## TlCaSCl, 2D slab, two monolayers in the same orientation, thallium above calcium
HSE results
calculated smallest direct gap: 1.884 eV

## cubic HoOH (F-43m, #216)
r²SCAN results
maximum local spin moment: 3.897 Bohr magnetons
Poisson's ratio ν_H in the Hill approximation: 0.257
polycrystalline longitudinal sound velocity: 5.391 km/s
transverse wave speed c_T in a polycrystalline solid: 3.082 km/s
Debye temperature from elastic constants: 444.2 K

## A15 PtNb3
PBEsol+DMFT results
calculated energy gap: 0.00 eV
observed: band gap = 0 eV (A15, a metal, no gap)

## monoclinic TaCdZnN3 (Cm, #8), (1,1) superlattice
DFT-LDA results
effective mass of electrons: 0.60 m_e

## orthorhombic InHf4 (Immm, #71)
r²SCAN results
formation enthalpy: -0.10 eV per atom

## Zr4NiCo (I422)
r²SCAN results
formation enthalpy: -0.25 eV per atom

## trigonal Zn3Co2MgSi2 (P3m1, #156)
GGA-PBEsol results
mean atomic volume: 13.4 Å^3/atom

## orthorhombic Pd2FeMg (Pmmm, #47)
DFT-LDA results
remark: not the ground state
formation enthalpy: -0.28 eV per atom

## monoclinic Cd2Sn2SeSTe2 (Pm, #6)
r2SCAN+rVV10 results
average distance from Cd to its 3 nearest neighbors: 2.840 Å

## trigonal ZnHg5SeSTe4 (P3m1, #156), (1,1) superlattice
SevenNet-0 (machine-learned potential) results
formation enthalpy: -0.23 eV per atom

## Sr4Ag4AsPBi2 (P3m1), 1 + 1 superlattice
DFT-LDA results
calculated energy gap: 0.00 eV

## monoclinic Al4Pt3Ni3Co2 (Pc, #7), (2,2) superlattice
r²SCAN results
calculated energy gap: 0.00 eV

## cubic SnCu4Sc (F-43m, #216)
rMS-RPBEl results
density of states within about 0.4 eV of the Fermi energy: 0.564 states/eV per atom

## tetragonal SnInCu6 (P4/mmm, #123), (1,1) superlattice
HSE results
formation enthalpy: -0.04 eV per atom

## cubic SnPt4U (F-43m, #216)
GGA-PBEsol results
density of states within about 0.4 eV of the Fermi energy: 1.415 states/eV per atom
degree of spin polarisation around E_F: 64.89 %
maximum local spin moment: 1.893 Bohr magnetons

## AgAlS2 (P3m1)
DFT-LDA results
calculated energy gap: 1.56 eV
observed: AgAlS2 (I-42d): band gap = 3.13 eV (single crystal, room-temperature gap)